First-principles data

RbPb2Br5 in I4/mcm, at the r2SCAN+rVV10 geometry by DD-RSH-CAM with spin-orbit coupling => computed minimum direct energy gap 4.17 eV [measured: optical gap 3.47 eV (polarized optical absorption edge)]
CsBiGeS4 in P21/c by HSE => computed minimum direct energy gap 3.04 eV
nitrate of potash phase II by HSE => computed minimum direct energy gap 5.12 eV
beta-manganous sulfide in F-43m by r2SCAN0 => computed minimum direct energy gap 4.64 eV
Pb4Ga4GeS12 in P-421c, structure from r2SCAN relaxation by an optimally tuned hybrid with spin-orbit coupling => computed minimum direct energy gap 3.23 eV [measured: band gap 2.35 eV (optical spectrum)]
8H hexagonal perovskite LiBa4Ta3O12 by r2SCANh => computed minimum direct energy gap 4.55 eV
CsSmCdSe3 in Cmcm by HSE (remark: 4f levels left out) => computed minimum direct energy gap 3.00 eV [measured: band gap 2.45 eV (single crystal, (001) face)]
CaFeSi2O6 in C2/c by revPBE => computed minimum direct energy gap 0.51 eV
BaV2O5(SeO3) in Pnma by GGA-PBE => computed minimum direct energy gap 1.88 eV [measured: band gap 2.13 eV (powder, UV-vis diffuse reflectance)]
colquiriite lithium calcium aluminium fluoride by r2SCANh => computed minimum direct energy gap 9.96 eV [measured: band gap 12.65 eV (single crystal, synchrotron VUV reflection and luminescence excitation spectra)]
Ga4SnS7 in Pc by PBE+D3 (remark: D3 may have made this false) => computed minimum direct energy gap 2.56 eV [measured: band gap 3.1 eV]
ilmenite-type sodium metabismuthate, structure from r2SCAN relaxation by G0W0@r2SCAN => computed minimum direct energy gap 3.18 eV